Computed values

hexagonal Ta$_{4}$SrO$_{11}$ (P6$_{3}$22, No. 182), +1% uniaxial strain along [1-100] | DFT (PBEsol) | atomic volume 13 Å3/atom [measured: unstrained Ta4SrO11 (P6322): volume 13.05 Å³/atom (295 K, diffraction)]